Simulation summary

Ge₃C(112̄0) surface (No. 156), film 3.6 angstroms in thickness by GGA-PBE => electron affinity 4.2 eV
orthorhombic tridymite (SiO2) (C2221) by GGA-PBE => lattice constant a 5.042 Å, b 8.898 Å, lattice parameter c 8.397 Å [measured: a = 5.034, b = 8.755, c = 8.212 Å (diffraction, on the paper's own axes)]
RuCoNiPdSi₈ (No. 160) by PET-OMat-S (machine-learned potential) => Hill shear modulus 34.95 GPa, polycrystalline Young's modulus (Hill) 97.14 GPa, highest Γ-point phonon frequency of the simulation cell 363.8 cm⁻¹
GaAl₆P₇ (No. 8), neutral phosphorus vacancy (site 3 of 7), 42-site supercell by HSE (remark: doubtful) => total spin moment per cell 0.500 μ_B, largest on-site spin moment 0.040 μ_B